Simulation summary

Ni<sub>3</sub>In<sub>2</sub>Bi<sub>2</sub> (C2/m, no. 12) / MACE-MPA-0 (machine-learned potential) / bulk modulus 62 GPa
TiNb2Al9 (C2/m) / PET-OMAD-S (machine-learned potential) / bulk modulus 110 GPa
Mo3ReS8 (Pmm2, #25) / GFN1-xTB (tight binding) (remark: doubtful: it relaxed to a cell whose proportions differ from the given one's by over 8%) / bulk modulus 52 GPa
FeCoNi (P3m1) / GGA-PBEsol / bulk modulus 198 GPa; vs experimental value: FeCoNi (alloy, Fm-3m): bulk modulus = 177 GPa (from single-crystal sound velocities)
Cs<sub>2</sub>BrCl (Fm-3m, no. 225) / GGA-PBEsol / bulk modulus 17 GPa
ScGaIn<sub>2</sub>O<sub>6</sub> (R3, no. 146) / GGA-PBE / bulk modulus 162 GPa
Sr4Te3S (Pm-3m) / MACE-MPA-0 (machine-learned potential) / bulk modulus 37 GPa
Bi<sub>4</sub>TeS<sub>3</sub>Se<sub>2</sub> (P2/m, no. 10) / MACE-MPA-0+D3(BJ) (machine-learned potential) / bulk modulus 37 GPa
NaScNCl (R3m, no. 160) / GGA-PBEsol / bulk modulus 72 GPa
TaVN2 (Amm2) / SevenNet-0 (machine-learned potential) / bulk modulus 322 GPa
LaY<sub>2</sub> (P-6m2, no. 187) / PET-OMat-S (machine-learned potential) / bulk modulus 32 GPa
AlGa<sub>3</sub>Sb<sub>4</sub> (P-43m, no. 215) / GGA-PBEsol / bulk modulus 53 GPa